DFT results

crystal; symmetry; case; experiment; method; remark; result
Sn2CaSrO6; P4/mmm, No. 123; -; -; PBEsol+D3; -; heat of formation -2.29 eV atom⁻¹
AlNi3U2; P63/mmc, No. 194; -; -; HSE06 hybrid DFT; doubtful: it includes the strain energy of another functional's geometry; heat of formation -0.41 eV atom⁻¹
HgSn2Pb2S5; Cm, No. 8; -; -; SCAN+rVV10; -; calculated E_g 0.80 eV
hafnium dodecaboride (HfB12); Fm-3m, No. 225; -; -; r2SCAN meta-GGA; -; DOS within ~0.4 eV of E_F 0.093 states/eV per atom
Ag2BrI; -; sheet; -; HSEsol; doubtful; electron affinity (EA) 4.09 eV
germanium(II) sulfide (GeS); Imma, No. 74; at 6 GPa; -; rev-vdW-DF2; -; DOS within ~0.2 eV of E_F 0.065 states/eV per atom
LiAgIn2Se4; Ama2; -; -; SevenNet-0 (machine-learned potential); -; incompressibility 32 GPa
GeSb3; R-3m; -; -; SCAN+rVV10; -; DOS within ~0.2 eV of E_F 0.440 states/eV per atom
RbKNaAs; P63mc; -; -; vdW-DF2; doubtful: it includes the strain energy of another functional's geometry; heat of formation -0.47 eV atom⁻¹
CdZnSr4O6; C2/m, No. 12; -; -; PET-MAD-S 1.6 (machine-learned potential); -; atomic volume 15.5 Å³/atom
ordered Zn0.75Hg0.25S; Pmm2, No. 25; -; -; HSE06 hybrid DFT; -; calculated lowest direct bandgap 2.255 eV
Ir2UGe2; I4/mmm, No. 139; -; -; HSEsol; not the ground state; calculated E_g 0.00 eV
LuCaRbF6; P-6, No. 174; -; -; r2SCAN meta-GGA; without LO-TO splitting; maximum zone-center phonon frequency (no LO-TO splitting) 430 1/cm
ZnNi6Hf; P-6m2, No. 187; -; -; HSE06 hybrid DFT; -; net spin moment 0.21 Bohr magnetons per atom
MnGe2SeTe2; I4/mmm; -; -; r²SCAN+rVV10; "not the ground state; doubtful: it includes the strain energy of another functional's geometry"; heat of formation -0.24 eV atom⁻¹
OsSc2LiO6; P21/c, No. 14; (001) biaxial strain, ε = +1%; -; r2SCAN meta-GGA; -; "distance from lithium to the furthest atom in its first coordination sphere 2.074 Å; relative change in the (001) interplanar spacing -1.593 %"
SnGe6Se3S2Te2; Imm2, No. 44; -; -; r2SCAN meta-GGA; -; "cell length a 3.939 Å; b-axis length 5.794 Å; lattice constant c 30.43 Å; volumetric mass density 5.312 g/cm³; average nearest-neighbor distance 2.635 Å; shortest bond length from S to its first coordination sphere 2.504 Å"
C24H16S2; P21/c; at 1.5 GPa; C24H16S2 (P21/c) at ambient pressure: volume = 10.14 Å³/atom (293 K, diffraction); r²SCAN+D3(BJ); -; atomic volume 8.8 Å³/atom
ZnMgC; F-43m, No. 216; -; -; HSE06+BSE; -; median energy of optical excitations 4.580 eV
Al6AgNiPt2; P3m1, No. 156; -; -; r²SCAN+rVV10; -; DOS within ~0.2 eV of E_F 0.186 states/eV per atom
Rh3V; Pm-3m, No. 221; (001) biaxial strain, ε = +1.6%; unstrained Rh3V (Pm-3m): volume = 13.66 Å³/atom (diffraction); r2SCAN meta-GGA; -; atomic volume 13.7 Å³/atom
C26H26S2; P-1; at 2 GPa; -; optB88-vdW; -; direction-averaged hole mass m_h (harmonic mean) 1.451 m0
PdPtCoFe; Pmmm, No. 47; -; -; DFT-LDA; -; "DOS within ~0.2 eV of E_F 0.803 states/eV per atom; avg. Fermi velocity v_F 3.345 10⁵ m/s; spin polarization around the Fermi energy -51.39 %; largest on-site spin moment 2.879 μ_B; magnetocrystalline anisotropy energy (positive for an easy axis) 0.399 meV atom⁻¹; magnetocrystalline anisotropy energy per unit volume (positive values favor an easy axis) 4.903 MJ/m³"
Ni5Pt2Fe2Mn; P4/mmm, No. 123; -; -; DFT (PBEsol); -; net spin moment 1.17 Bohr magnetons per atom